Calculated properties

Q: What does Boltzmann equation in r2SCAN give for rock-salt MgSe?
A: The coherence fraction κ_C/(κ_P + κ_C) at room temperature from r2SCAN BTE calculations is 1.01 %, the highest-to-lowest directional ratio of lattice thermal conductivity κ_l at room temperature obtained by solving the BTE with r2SCAN force constants is 1.00, the smallest principal value of the lattice thermal conductivity tensor at room temperature from the Boltzmann transport equation with r²SCAN is 10.79 W m-1 K-1, the mean fractional phonon linewidth at room temperature from r²SCAN Boltzmann transport calculations is 3.21 % and the orientation-averaged phonon thermal conductivity at room temperature from r²SCAN Boltzmann transport calculations is 10.79 W m-1 K-1.

Task: estimate the Boltzmann equation in r2SCAN result for Cu2SiSeS2 in Imm2.
Answer: coherence fraction κ_C/(κ_P + κ_C) at room temperature from r2SCAN BTE calculations 2.02 %, highest-to-lowest directional ratio of lattice thermal conductivity κ_l at room temperature obtained by solving the BTE with r2SCAN force constants 1.49, smallest principal value of the lattice thermal conductivity tensor at room temperature from the Boltzmann transport equation with r²SCAN 4.13 W m-1 K-1, mean phonon Γ/ω (r2SCAN, 300 K) 3.2 % and orientation-averaged phonon thermal conductivity at room temperature from r²SCAN Boltzmann transport calculations 4.94 W m-1 K-1

Q: What does Boltzmann equation in r2SCAN give for CdAlSbTe in R3m?
A: The coherence fraction κ_C/(κ_P + κ_C) at room temperature from r2SCAN BTE calculations is 0.00 %, the highest-to-lowest directional ratio of lattice thermal conductivity κ_l at room temperature obtained by solving the BTE with r2SCAN force constants is 1.40, the smallest principal value of the lattice thermal conductivity tensor at room temperature from the Boltzmann transport equation with r²SCAN is 7.00 W m-1 K-1, the mean phonon Γ/ω (r2SCAN, 300 K) is 0.9 % and the orientation-averaged phonon thermal conductivity at room temperature from r²SCAN Boltzmann transport calculations is 8.86 W m-1 K-1.

Task: estimate the Boltzmann equation in r2SCAN+rVV10 result for AgMg2GaS4 in I-42m.
Answer: coherence fraction κ_C/(κ_P + κ_C) at room temperature from r2SCAN BTE calculations 4.57 %, highest-to-lowest directional ratio of lattice thermal conductivity κ_l at room temperature obtained by solving the BTE with r2SCAN force constants 1.23, smallest principal value of the lattice thermal conductivity tensor at room temperature from the Boltzmann transport equation with r²SCAN 2.96 W m-1 K-1, mean fractional phonon linewidth at room temperature from r²SCAN Boltzmann transport calculations 1.95 % and orientation-averaged phonon thermal conductivity at room temperature from r²SCAN Boltzmann transport calculations 3.40 W m-1 K-1

In experiments on CaSO4 (CaSO4 II (anhydrite), Cmcm), the thermal conductivity is 4.757 W/(m K).
Q: What does Boltzmann equation in r2SCAN+rVV10 give for CaSO4 in P6222?
A: The coherence fraction κ_C/(κ_P + κ_C) at room temperature from r2SCAN BTE calculations is 15.23 %, the highest-to-lowest directional ratio of lattice thermal conductivity κ_l at room temperature obtained by solving the BTE with r2SCAN force constants is 1.64, the smallest principal value of the lattice thermal conductivity tensor at room temperature from the Boltzmann transport equation with r²SCAN is 2.37 W m-1 K-1, the mean fractional phonon linewidth at room temperature from r²SCAN Boltzmann transport calculations is 3.01 % and the average κ_lat (r2SCAN+vdW, 300 K) is 2.87 W m-1 K-1.

Q: What does Boltzmann equation in r2SCAN give for Ta2Pd3Se8 in Pbam?
A: The coherence fraction κ_C/(κ_P + κ_C) at room temperature from r2SCAN BTE calculations is 0.97 %, the highest-to-lowest directional ratio of lattice thermal conductivity κ_l at room temperature obtained by solving the BTE with r2SCAN force constants is 11.62, the smallest principal value of the lattice thermal conductivity tensor at room temperature from the Boltzmann transport equation with r²SCAN is 1.73 W m-1 K-1, the mean fractional phonon linewidth at room temperature from r²SCAN Boltzmann transport calculations is 0.72 % and the orientation-averaged phonon thermal conductivity at room temperature from r²SCAN Boltzmann transport calculations is 8.19 W m-1 K-1.

Experimentally, Al0.5Ga0.5As (alloy, F-43m) has a thermal conductivity of 11 W/(m K) (alloy).
Q: What does Boltzmann equation in r2SCAN+rVV10 give for CuAu-ordered GaAlAs2 in P-4m2?
A: The coherence fraction κ_C/(κ_P + κ_C) at room temperature from r2SCAN BTE calculations is 0.07 %, the highest-to-lowest directional ratio of lattice thermal conductivity κ_l at room temperature obtained by solving the BTE with r2SCAN force constants is 1.15, the smallest principal value of the lattice thermal conductivity tensor at room temperature from the Boltzmann transport equation with r²SCAN is 39.51 W m-1 K-1, the mean fractional phonon linewidth at room temperature from r²SCAN Boltzmann transport calculations is 0.34 % and the orientation-averaged phonon thermal conductivity at room temperature from r²SCAN Boltzmann transport calculations is 43.37 W m-1 K-1.

Q: What does Boltzmann equation in r2SCAN give for MgCdS2 in P-4m2?
A: The coherence fraction κ_C/(κ_P + κ_C) at room temperature from r2SCAN BTE calculations is 0.83 %, the highest-to-lowest directional ratio of lattice thermal conductivity κ_l at room temperature obtained by solving the BTE with r2SCAN force constants is 1.35, the smallest principal value of the lattice thermal conductivity tensor at room temperature from the Boltzmann transport equation with r²SCAN is 9.69 W m-1 K-1, the mean fractional phonon linewidth at room temperature from r²SCAN Boltzmann transport calculations is 1.35 % and the average lattice thermal conductivity at room temperature (r2SCAN) is 11.9 W m-1 K-1.

Measurements on Mg2Ge (Fm-3m) find a thermal conductivity of 6.28 W/(m K) (300 K, measured total).
Task: estimate the Boltzmann equation in r2SCAN result for antifluorite Mg2Ge.
Answer: coherence fraction κ_C/(κ_P + κ_C) at room temperature from r2SCAN BTE calculations 2.10 %, highest-to-lowest directional ratio of lattice thermal conductivity κ_l at room temperature obtained by solving the BTE with r2SCAN force constants 1.00, smallest principal value of the lattice thermal conductivity tensor at room temperature from the Boltzmann transport equation with r²SCAN 10.12 W m-1 K-1, mean fractional phonon linewidth at room temperature from r²SCAN Boltzmann transport calculations 1.14 % and average lattice thermal conductivity at room temperature (r2SCAN) 10.12 W m-1 K-1

Task: estimate the Boltzmann equation in r2SCAN result for Cu2BeGeS4 in I-42m, no. 121.
Answer: coherence fraction κ_C/(κ_P + κ_C) at room temperature from r2SCAN BTE calculations 1.61 %, highest-to-lowest directional ratio of lattice thermal conductivity κ_l at room temperature obtained by solving the BTE with r2SCAN force constants 1.10, smallest principal value of the lattice thermal conductivity tensor at room temperature from the Boltzmann transport equation with r²SCAN 8.62 W m-1 K-1, mean fractional phonon linewidth at room temperature from r²SCAN Boltzmann transport calculations 2.06 % and orientation-averaged phonon thermal conductivity at room temperature from r²SCAN Boltzmann transport calculations 9.20 W m-1 K-1

Task: estimate the Boltzmann equation in r2SCAN result for In7Te10 in R32, no. 155.
Answer: coherence fraction κ_C/(κ_P + κ_C) at room temperature from r2SCAN BTE calculations 11.71 %, ratio of the largest to the smallest principal lattice thermal conductivity at room temperature calculated with r2SCAN 1.54, minimum over directions of the r2SCAN lattice thermal conductivity (LTC) at room temperature 0.57 W m-1 K-1, mean phonon Γ/ω (r2SCAN, 300 K) 1.9 % and orientation-averaged phonon thermal conductivity at room temperature from r²SCAN Boltzmann transport calculations 0.67 W m-1 K-1

Task: estimate the Boltzmann equation in r2SCAN result for Al4GeO8 in C2/m, no. 12.
Answer: coherence fraction κ_C/(κ_P + κ_C) at room temperature from r2SCAN BTE calculations 1.81 %, highest-to-lowest directional ratio of lattice thermal conductivity κ_l at room temperature obtained by solving the BTE with r2SCAN force constants 2.54, smallest principal value of the lattice thermal conductivity tensor at room temperature from the Boltzmann transport equation with r²SCAN 16.27 W m-1 K-1, mean fractional phonon linewidth at room temperature from r²SCAN Boltzmann transport calculations 0.83 % and average lattice thermal conductivity at room temperature (r2SCAN) 26.95 W m-1 K-1